Crystal; Symmetry; System; experimental value; Method; Remark; Result
tetragonal Mn2Sb; P4/nmm, tetragonal; -; formation enthalpy = -7.8 kcal/mol, or -0.113 eV/atom (298 K); DFT (PBE); -; formation energy 0.06 eV per atom
Ta2Rb3AsS11; Cc, monoclinic; -; optical gap = 2.21 eV (powder, electronic absorption spectroscopy); HSEsol; -; theoretical band gap 2.76 eV
CuBiOSe; P4/nmm, tetragonal; -; -; r2SCAN meta-GGA; -; formation energy -0.72 eV per atom
cesium terbium cadmium selenide (CsTbCdSe3); Cmcm, orthorhombic; on the r2SCAN+rVV10 structure; band gap = 2.6 eV (single crystal, (001) face); LC-ωPBE; 4f levels left out; theoretical band gap 7.73 eV
tetragonal BaO2; I4/mmm, tetragonal; -; formation enthalpy = -630 kJ/mol (tetragonal, 298 K); HSEsol; -; formation energy -2.01 eV per atom
perovskite TiYO3; -; -; volume = 11.47 Å³/atom (127 K, diffraction); r2SCAN meta-GGA; -; volume 11.5 Å³ per atom
intermetallic Fe2CoGa; F-43m, cubic; -; -; DFT (PBEsol); -; lattice constant a 5.639 Å
rock-salt CrN; Fm-3m; -; formation enthalpy = -121 kJ/mol (298 K); LAK; -; formation energy -0.82 eV per atom
Rh2TiSn; I4/mmm; -; -; rev-vdW-DF2; -; "lattice constant a 4.117 Å; lattice constant c 7.345 Å"
KInTe2O6; Pnma, orthorhombic; -; -; revTPSS; -; formation energy -1.36 eV per atom
monoclinic KClO3; -; -; formation enthalpy = -397.7 kJ/mol, or -0.8244 eV/atom (298.15 K, National Bureau of Standards evaluation of thermochemical measurements); r²SCAN+rVV10; -; formation energy -0.87 eV per atom
intermetallic TiRh; P4/mmm, tetragonal; -; -; r²SCAN+D3; -; spin moment of Ti 0.26 μB